Measurements on SiC (P63mc) find an electronic permittivity of 6.78 (4-layer polytype, along c, fit to measured refractive indices).
Q: What does DFT (PBEsol) give for 4H-SiC (P63mc)?
A: The lowest optical phonon frequency at Γ (imaginary shown as negative) is 188.6 cm-1 and the average high-frequency dielectric constant is 7.180.

Task: estimate the SevenNet-l3i5 (machine-learned potential) result for AgInTe2 (P-4m2) (+2.4% shear strain between [001] and [110]).
Answer: strain energy 0.901 meV per atom and shear stress component 0.344 GPa

Q: What does PBE+D3(BJ) give for ordered In$_{0.5}$Ga$_{0.5}$P$_{0.5}$Sb$_{0.5}$ (#25) (remark: doubtful: it includes the strain energy of another functional's geometry)?
A: The formation energy is -0.1 eV atom⁻¹.

Task: estimate the PET-MAD-S 1.6 (machine-learned potential) result for Ti$_7$Nb (#229).
Answer: C$_{11}$ 70.51 GPa, C$_{12}$ 113.1 GPa and C$_{44}$ 32.66 GPa

Task: estimate the DFT (PBE) result for Zr$_2$VRu$_3$Si$_3$ (#38) (+1.8% shear deformation between [100] and [010]).
Answer: net magnetization 0.2 Bohr magnetons per atom

In the lab, Mo0.25W0.75S2 (alloy, P63/mmc) shows an optical gap of 1.9 eV (1 layer, reflectance contrast at room temperature).
Q: What does vdW-DF-cx give for W3MoS8 (P-6m2) (-4.5% biaxial strain in the (0001) plane)?
A: The calculated E$_g$ is 1.0 eV.

Q: What does r2SCAN meta-GGA give for ordered GaP$_{0.5}$Sb$_{0.5}$ (#156) (remark: without LO-TO splitting)?
A: The highest Γ-point phonon frequency is 347 cm-1.

Q: What does DFT (PBEsol) give for In2PSb (P4/mmm)?
A: The formation energy is 0.1 eV atom⁻¹.

Q: What does DFT (PBEsol) give for Fe$_{14}$CoNi (#65)?
A: The electronic DOS in a window of about ±0.4 eV centered on the Fermi energy is 0.932 states/eV per atom, the degree of spin polarisation around E$_F$ is 3.42 % and the largest on-site spin moment is 2.399 μB.

Q: What does rVV10 give for GeBi$_2$S$_2$Te$_2$ (#160) (at 1 GPa)?
A: The volume strain ε$_V$ is -2.471 %.

Q: What does r2SCAN meta-GGA give for cubic lanthanum aluminate (-1% (111) biaxial strain) (remark: without LO-TO splitting)?
A: The highest Γ-point phonon frequency is 691 cm-1.

When ZnSe (F-43m) is measured, the bulk modulus is 62.5 GPa.
Task: estimate the DFT-LDA result for cubic zinc selenide.
Answer: incompressibility 72 GPa

Task: estimate the DFT (PBEsol) result for ordered Ni$_2$Ge$_{0.5}$Si$_{0.5}$ (#187) (at 2.5 GPa).
Answer: electronic DOS in a window of about ±0.2 eV centered on the Fermi energy 0.572 states/eV per atom

Q: What does DFT-LDA give for SnGe (P-6m2) (+3% biaxial strain in the (11-20) plane)?
A: The electronic DOS in a window of about ±0.2 eV centered on the Fermi energy is 0.090 states/eV per atom.

Task: estimate the HSE06 hybrid DFT result for ordered Sr$_{0.5}$Ca$_{0.5}$SnO$_3$ (#225) (at 5 GPa).
Answer: calculated direct gap E$_g$,dir 3.818 eV

Q: What does DFT (PBE) give for paraelectric lithium niobate (at 16 GPa)?
A: The hole conductivity effective mass (directional harmonic mean) is 0.779 mₑ.

Q: What does r2SCAN meta-GGA give for InSn$_3$ (#225) (under uniaxial strain of +1.6% in the [111] direction, other dimensions fixed)?
A: The electronic DOS in a window of about ±0.2 eV centered on the Fermi energy is 0.572 states/eV per atom, the strain energy is 1.143 meV per atom and the uniaxial stress (tension positive) is 0.681 GPa.

Task: estimate the DFT (PBEsol) result for Ga$_5$AlAs$_6$ (#156) (-2.4% (0001) biaxial strain).
Answer: calculated direct gap E$_g$,dir 0.708 eV

Task: estimate the PBE+U result for VAlO3 (Pnma).
Answer: net magnetization 0.4 Bohr magnetons per atom

As measured, unstrained NaNO2 (Imm2) has a volume of 13.92 Å³/atom (diffraction).
Task: estimate the PET-OMat-S (machine-learned potential) result for ferroelectric sodium nitrite (-3.6% (100) biaxial strain).
Answer: volume per atom 13 Å³/atom

In the lab, unstrained La2O3 (Ia-3) shows a volume of 18.62 Å³/atom (diffraction).
Q: What does r2SCAN meta-GGA give for hexagonal lanthanum oxide (#164) (+0.8% (0001) biaxial strain)?
A: The volume per atom is 16 Å³/atom.

Task: estimate the vdW-DF2 result for FeNbS$_4$ (#187).
Answer: electronic DOS in a window of about ±0.2 eV centered on the Fermi energy 0.696 states/eV per atom, degree of spin polarisation around E$_F$ -16.49 % and largest on-site spin moment 1.583 μB

Task: estimate the DFT (PBE) result for Y6FeCo3Ni14 (R3m).
Answer: largest on-site spin moment 2.580 μB

Task: estimate the rev-vdW-DF2 result for WNbSe$_2$Te$_2$ (#156).
Answer: volume per atom 24 Å³/atom